DFT (PBEsol) run on SrCaZn4P4 (space group C2/m), (010) face, slab thickness = 4.0 Å finished: E_vac − E_VBM = 4.4 eV
DFT-LDA run on CdCl2, Sb substituting for Cd in a sheet, 25% Sb finished: E_vac − E_VBM = 5.3 eV
DFT (PBEsol) run on ScNbC2 (space group R-3m), (10-10) face, slab thickness = 3.7 Å finished: E_vac − E_VBM = 3.6 eV
DFT-LDA run on InGa2AlSb4 (space group P3m1), (11-20) face, slab thickness = 6.6 Å finished: E_vac − E_VBM = 5.1 eV
DFT (r2SCAN) run on PtSe2, nanosheet finished: E_vac − E_VBM = 6.0 eV
HSE06@PBE run on Al2SiO5 (space group Cmcm), (001) face, slab thickness = 13.6 Å finished: E_vac − E_VBM = 9.2 eV
PBE+D3(BJ) run on GaAl2AsSb2 (space group Imm2), (100) face, slab thickness = 6.4 Å finished: E_vac − E_VBM = 5.0 eV
DFT (PBEsol) run on lonsdaleite Si, (11-20) face, 3.8-Å-thick slab passivated with hydrogen finished: E_vac − E_VBM = 5.6 eV
PBEsol+D3(BJ) run on Cd2AsBr (space group P3m1), (11-20) face, slab thickness = 4.4 Å finished: E_vac − E_VBM = 5.6 eV
DFT-LDA run on alpha-GeSe, nanosheet, 3 ML finished: E_vac − E_VBM = 4.5 eV [experiment: GeSe (orthorhombic (GeS-type, Pnma)): ionisation energy 5.47 eV (photoemission)]
DFT-LDA run on CrSiS3, nanosheet (remark: not the ground state) finished: E_vac − E_VBM = 5.9 eV
DFT (PBE) run on YScInN3 (space group P3m1), (11-20) surface, 8.4 Å film finished: E_vac − E_VBM = 3.6 eV
DFT (PBEsol) run on Al2GaP2As (space group Imm2), (010) face, slab thickness = 5.9 Å finished: E_vac − E_VBM = 5.2 eV
HSE06@PBE run on r-BN, nanosheet, 2 ML (remark: doubtful) finished: E_vac − E_VBM = 6.7 eV
DFT-LDA run on ordered Ga0.6Al0.4P (space group Cm), (010) face, slab thickness = 5.7 Å finished: E_vac − E_VBM = 5.7 eV
HSEsol run on ordered Si0.5Ge0.5 (space group Pnma), (001) face, 10.3-Å-thick slab passivated with hydrogen finished: E_vac − E_VBM = 4.8 eV